formula	symmetry	method	volume [Å³/atom]	experiment
Ni7Ge	Cmmm	r²SCAN	10.8	-
V3Ba2O9	P21	HSE06	15.1	volume = 14.70 Å³/atom (diffraction)
rock-salt PbPo	-	r²SCAN+rVV10	36.3	volume = 35.77 Å³/atom (diffraction)
SrErAuSe3	Cmcm	r²SCAN+rVV10	24.6	-
MoV7Ca12O32	P1	r²SCAN	12.8	-
GaZnCuSe3	Cm	HSE06	22.5	-
Nb3KO8	P21/m	r²SCAN	15.4	Nb3KO8 (Cmcm): volume = 14.91 Å³/atom (diffraction)
Sn7RhBa24O40	I-4	r²SCANh	18.9	-
SrPb3S4	Pm-3m	HSE06	26.8	-
Co2Hf3Si3	Cmcm	r²SCAN	15.0	-
InGeTe3	R-3	r²SCAN+rVV10	31.8	-
arsenopyrite-type OsAsS	-	r²SCAN+rVV10	16.3	-
In4La	Cmmm	r²SCAN	26.9	-
AuCu3-type Pt3Nd	-	r²SCAN	18.2	volume = 16.72 Å³/atom (diffraction)
V2Mn3O8	Cmce	r²SCAN	11.6	volume = 11.99 Å³/atom (diffraction)
TiCaAsTe	R3m	r²SCAN	24.1	-